First-principles data

## SnWTe4 in P2/m, at 4 GPa
vdW-DF-C09 results
electronic DOS in a window of about ±0.2 eV centered on the Fermi energy: 0.522 states/eV per atom

## GeHf2O8Sn in #65, -0.5% biaxial strain in the (001) plane
GGA-PBEsol results
hole effective mass (harmonic mean over directions): 1.702 m_0
strain energy Es: 0.796 meV atom⁻¹
mean in-plane normal stress in the tension-positive convention: -1.875 GPa

## AlLa2O6Sc in #123, at 5 GPa
HSE03 results
calculated VBM–CBM gap: 4.12 eV

## BPt3Y in #166
DFT-LDA results
cell volume per atom: 15.4 Å³/atom

## Se2W, free-standing 2D crystal, on the lattice of WS2
PET-OMAD-S (machine-learned potential) results
min. optical phonon freq. at Γ (imag. as negative): 168.9 cm^-1

## BiSbSe2Te in #160, +2.4% biaxial strain in the (0001) plane
PET-OMAD-S+D3(BJ) (machine-learned potential) results
cell volume per atom: 27.6 Å³/atom

## GeS3SeZr in #156
DFT-LDA results
remark: doubtful: it includes the strain energy of another functional's geometry
ΔEf: -1.03 eV atom⁻¹

## S4SnV in #65
GGA-PBEsol results
electronic DOS in a window of about ±0.2 eV centered on the Fermi energy: 0.405 states/eV per atom
electron spin polarization in an energy window around EF: 65.65 %
maximum site-projected spin moment: 1.079 Bohr magnetons

## LaLuO3 in #156
GGA-PBEsol results
static k value: 21.2
lab value: LaLuO3 (perovskite, Pnma): static permittivity 22 (single crystal)

## O2Si in #141
r²SCAN results
remark: doubtful: it includes the strain energy of another functional's geometry
ΔEf: -2.85 eV atom⁻¹
lab value: O2Si (phase not stated): formation enthalpy -911 kJ/mol (298 K, crystalline)

## BrCu2Sb in #156
PBE+D3(BJ) results
length of lattice vector a: 4.015 Å
c: 20.13 Å
crystallographic density Dx: 5.830 g/cm³
average nearest-neighbor distance: 2.464 Å

## orthorhombic GeS in #62
GLLB-SC results
electron effective mass: 0.28 m_0

## HfO6RuSn2 in #123, on the lattice of Sn2HfZrO6
HSE results
magnetic moment: 0.21 Bohr magnetons per atom

## CaO6SrTi2 in #65, +2% biaxial strain in the (001) plane, other dimensions held
GGA-PBE results
strain energy Es: 9.931 meV atom⁻¹
mean in-plane normal stress in the tension-positive convention: 6.787 GPa

## AgBrClLi in #123, +1.2% biaxial strain in the (100) plane
GGA-PBE results
strain energy Es: 0.761 meV atom⁻¹
mean in-plane normal stress in the tension-positive convention: 0.592 GPa

## ω-Hf
GGA-PBE results
electronic DOS in a window of about ±0.2 eV centered on the Fermi energy: 0.852 states/eV per atom
Voigt–Reuss–Hill shear modulus: 61.17 GPa
E_Hill: 154.5 GPa
energy relative to hcp: 44.37 meV atom⁻¹
polycrystalline Poisson's ratio ν (Hill average): 0.263
polycrystalline longitudinal sound velocity: 3.778 km/s
lab value: Hf (P63/mmc): Poisson's ratio 0.29 (298 K); Hf (hcp, P63/mmc): shear modulus 54.2 GPa (293 K), Young's modulus 138 GPa, longitudinal speed of sound 3671 m/s (293 K)

## MoCrC2Se2 in P2/m
PET-OMat-S (machine-learned potential) results
ΔEf: 0.60 eV atom⁻¹

## Pt2Ni2SiGe3 in Pm, +3% biaxial strain in the (001) plane
GGA-PBEsol results
length of lattice vector a: 5.610 Å
b-axis length: 3.658 Å
c: 5.740 Å
crystallographic density Dx: 10.62 g/cm³
average nearest-neighbor distance: 2.376 Å
minimum first-shell coordination distance d_min of Ge: 2.334 Å

## PtW2 in #225
PBEsol+SOC results
calculated VBM–CBM gap: 0.00 eV

## 6H-CSi in #186, -1.2% biaxial strain in the (11-20) plane
GGA-PBEsol results
cell volume per atom: 10.2 Å³/atom
lab value: unstrained CSi (6-layer polytype, P63mc): volume 10.36 Å³/atom (diffraction)

## CdMgS4Sn2 in #65
PW91 results
electronic DOS in a window of about ±0.2 eV centered on the Fermi energy: 0.142 states/eV per atom

## SrCdF4 in P4/mmm
PW91 results
cell volume per atom: 15.1 Å³/atom

## NbSi4Ti3 in #47
PET-OMat-S (machine-learned potential) results
cell volume per atom: 15.1 Å³/atom

## Ge3Ni4Si in #6, at 3 GPa
GGA-PBE results
electronic DOS in a window of about ±0.2 eV centered on the Fermi energy: 0.309 states/eV per atom

## BCRu in #187
GGA-PBE results
magnetic moment: 0.32 Bohr magnetons per atom

## SrCaO2 in Pnma
GGA-PBE results
remark: doubtful: it includes the strain energy of another functional's geometry
ΔEf: -2.75 eV atom⁻¹

## O6ScSr2Ta in #123
SevenNet-l3i5+D3(BJ) (machine-learned potential) results
bulk modulus B: 156 GPa

## N3TiWZr in #156
DFT-LDA results
calculated VBM–CBM gap: 0.00 eV

## Cd3PbSe2Te2 in #6
SevenNet-l3i5 (machine-learned potential) results
ΔEf: -0.48 eV atom⁻¹

## CoHf2PdSi4 in #6, at 3 GPa
GGA-PBEsol results
electronic DOS in a window of about ±0.2 eV centered on the Fermi energy: 0.542 states/eV per atom

## BaGeTi in #129, +0.8% biaxial strain in the (001) plane
revPBE results
electronic DOS in a window of about ±0.2 eV centered on the Fermi energy: 1.182 states/eV per atom

## CrMoO6 in #38
GGA-PBEsol results
hole effective mass (harmonic mean over directions): 1.493 m_0